DD-RSH-CAM with spin-orbit coupling run on kesterite Ag2ZnGeS4 finished: theoretical band gap Eg = 2.7 eV; vs experiment: Ag2ZnGeS4 (phase not stated): band gap = 2.5 eV (powder)
r²SCAN run on rhombohedral Ca2Pd3Cu (No. 166) finished: theoretical band gap Eg = 0.0 eV
r2SCANh run on tetragonal BaCu2O2 (No. 141) finished: theoretical band gap Eg = 2.3 eV
r²SCAN run on trigonal Sc6Al2O (No. 164) finished: theoretical band gap Eg = 0.0 eV
HSE06+D3 run on W17MoSe36 (P-6m2) finished: theoretical band gap Eg = 1.2 eV
HSE run on orthorhombic NdHf2F11 (No. 72) (remark: 4f levels left out) finished: theoretical band gap Eg = 8.9 eV
HSE run on tetragonal C2AS (No. 113) finished: theoretical band gap Eg = 6.1 eV; vs experiment: optical gap = 5.74 eV (tetragonal, powder, host absorption edge, undoped, diffuse reflectance)
HSE run on tetragonal Mg3ZnTe4 (No. 121) finished: theoretical band gap Eg = 2.9 eV
r²SCAN run on Ca3CuAg (P21/m) finished: theoretical band gap Eg = 0.0 eV
evGW0 run on ferroelectric orthorhombic zirconium dioxide finished: theoretical band gap Eg = 6.0 eV; vs experiment: ZrO2 (phase not stated): band gap = 5.8 eV
r²SCAN run on orthorhombic AgZnGaTe3 (No. 20) finished: theoretical band gap Eg = 0.9 eV
HSE run on monoclinic ErTiO3Br (No. 12) (remark: 4f levels left out) finished: theoretical band gap Eg = 4.2 eV
HSE06+D3 run on hexagonal HfW17Se36 (No. 187) finished: theoretical band gap Eg = 0.0 eV
r²SCAN run on tetragonal Ni4CuZn3 (No. 123) finished: theoretical band gap Eg = 0.0 eV
HSE run on 1T-hafnium disulfide finished: theoretical band gap Eg = 1.8 eV; vs experiment: band gap = 1.96 eV (1T octahedral layered)
r²SCAN run on Ti4NH (P-3m1) finished: theoretical band gap Eg = 0.0 eV
r2SCANh run on rhombohedral BiSc7In24S48 (No. 146) finished: theoretical band gap Eg = 2.0 eV
r²SCAN run on cubic Ir4Zn3Si (No. 229) finished: theoretical band gap Eg = 0.0 eV
HSE run on tetragonal NbBO4 (No. 82) finished: theoretical band gap Eg = 6.1 eV
r²SCAN run on hexagonal dysprosium manganite (No. 185) (remark: 4f levels left out) finished: theoretical band gap Eg = 1.0 eV
HSE run on monoclinic Zn15PtO12S4 (No. 8) finished: theoretical band gap Eg = 2.3 eV
HSE run on rhombohedral PbSn(BO3)2 (No. 148) finished: theoretical band gap Eg = 5.0 eV
GGA-PBEsol run on Y2BiO2 (I4/mmm) finished: theoretical band gap Eg = 0.0 eV; vs experiment: band gap = 0 eV (a metal, no gap)
DD-RSH-CAM with spin-orbit coupling run on Cd2UO5 (C2/c) finished: theoretical band gap Eg = 5.2 eV